Simulation summary

A15 trichromium silicide was studied in RPBE, where its C33 equals 459 GPa, its C44 equals 138 GPa and its C66 equals 138 GPa. In experiments on it, the C44 is 129 GPa.
Within LDA, cesium chromate (Cs2CrO4) [Pnma] is found to have a unit-cell parameter a of 8.192 Å, a lattice parameter b of 6.063 Å and a unit cell dimension c of 10.842 Å. In the lab, Cs2CrO4 (Pnma) shows a = 8.363, b = 6.226, c = 11.135 Å (diffraction, on the paper's own axes).
PtAs2 [Pa-3] was studied in vdW-DF-cx, where its volume per atom equals 18 Å³/atom. When it is measured, the volume is 17.70 Å³/atom (diffraction).
Within HSE06, half-Heusler DyNiSb (on the r2SCAN structure) (remark: 4f levels left out) is found to have a calculated min. direct gap of 1.54 eV.
SmRh2 [Fd-3m] was studied in PBEsol, where its unit-cell parameter a equals 7.498 Å. In the lab, it shows a = 7.537 Å (powder X-ray diffraction at room temperature).
Within optB88-vdW, Aurivillius-phase strontium bismuth niobate [Cmc2_1] is found to have a calculated band gap E_g of 2.4 eV. When SrBi2Nb2O9 (Cmc21) is measured, the band gap is 3.43 eV (orthorhombic).
ilmenite NiTiO3 [R-3] was studied in vdW-DF-cx (remark: in its own antiferromagnetic order), where its net magnetic moment μ equals 0.0 Bohr magnetons per atom. When NiTiO3 (R-3) is measured, the saturation moment per atom is 0.446 μB (in a saturating field, 1.5 K, pulsed-field magnetisation).
Within r²SCAN0, columbite-type magnesium niobate is found to have a volume per atom of 11 Å³/atom. In experiments on it, the volume is 11.31 Å³/atom (diffraction).
Within PBE+D3, C14 ScFe2 [P6_3/mmc] is found to have a m_spin(Sc) of 0.33 Bohr magnetons and a m_spin(Fe) of 1.58 Bohr magnetons.
Within rev-vdW-DF2, pyrochlore Sn2Ta2O7 is found to have a unit-cell parameter a of 10.668 Å. In the lab, it shows a = 10.48 Å (pyrochlore).
Within vdW-DF3-opt2, monoclinic tungsten dioxide [P2_1/c] is found to have a m_spin(W) of 0.00 Bohr magnetons.
Within PBE+D3, zinc-blende ZnS is found to have a polycrystalline shear modulus G of 33.3 GPa, an orientation-averaged Young's modulus of 87.2 GPa, a ν_iso of 0.310, a C11 of 103 GPa, a C12 of 63.3 GPa and a C13 of 63.3 GPa. In the lab, it shows a shear modulus of 32.3 GPa (sphalerite, isotropic polycrystalline average), a Young's modulus of 75 GPa (zincblende), a Poisson's ratio of 0.31 (cubic, polycrystal, 293 K), a C11 of 104 GPa (cubic, single crystal) and a C12 of 65.34 GPa (cubic, single crystal, 298 K).
CsCl-type TmCd was studied in r²SCAN+D3, where its C33 equals 92.3 GPa, its C44 equals 54.4 GPa and its C66 equals 54.4 GPa.
karrooite (magnesium dititanate) was studied in BLYP, where its polycrystalline shear modulus G equals 70.3 GPa, its orientation-averaged Young's modulus equals 183 GPa, its ν_iso equals 0.301, its C11 equals 286 GPa, its C12 equals 136 GPa and its C13 equals 99.2 GPa. Experimentally, MgTi2O5 (Cmcm) has a Young's modulus of 250 GPa (298 K).
hexagonal pentatitanium trisilicide was studied in optB88-vdW, where its unit-cell parameter a equals 7.467 Å and its unit cell dimension c equals 5.125 Å. In the lab, Ti5Si3 (P63/mcm) shows a = 7.44, c = 5.13 Å (hexagonal).
Within r²SCAN, rock-salt lanthanum nitride [Fm-3m] is found to have a volume per atom of 19 Å³/atom. Measurements on LaN (Fm-3m) find a volume of 18.30 Å³/atom (diffraction).
alpha-cesium antimony chloride [P321] (on the r2SCAN+rVV10 structure) was studied in DD-r²SCANH with spin-orbit coupling, where its calculated min. direct gap equals 3.76 eV. In the lab, Cs3Sb2Cl9 (orthorhombic beta phase, Pnma) shows an optical gap of 2.86 eV (UV-vis absorption).
cadmium antimonide (CdSb) [Pbca] was studied in r²SCAN, where its unit-cell parameter a equals 6.556 Å, its lattice parameter b equals 8.310 Å and its unit cell dimension c equals 8.647 Å. Measurements on it find a = 6.471, b = 8.253, c = 8.526 Å (quoted from Almin, on the paper's own axes).
Within rev-vdW-DF2, NaCl-type lanthanum monotelluride is found to have a compression modulus of 59 GPa. Measurements on it find a bulk modulus of 60.6 GPa.
Li2WO3(TeO3) [P2_1/c] was studied in PBE, where its unit-cell parameter a equals 5.430 Å, its lattice parameter b equals 13.260 Å, its unit cell dimension c equals 8.617 Å and its β angle equals 124.99 °.
Within PBEsol, Na2Ga2GeS6 [Fdd2] is found to have a unit-cell parameter a of 12.542 Å, a lattice parameter b of 22.451 Å and a unit cell dimension c of 7.303 Å. As measured, it has a = 12.405, b = 22.73, c = 7.274 Å (single crystal, 293 K, single-crystal X-ray diffraction, on the paper's own axes).
Within r²SCAN+rVV10, Fe2Ge3 [P-4c2] is found to have a formation energy from the elements of 0.1 eV/atom.
Within revPBE+D3, CeRhAs [Pnma] is found to have a formation energy from the elements of -1.1 eV/atom.
defect chalcopyrite HgIn2Te4 [I-4] was studied in vdW-DF2, where its formation energy from the elements equals -0.2 eV/atom.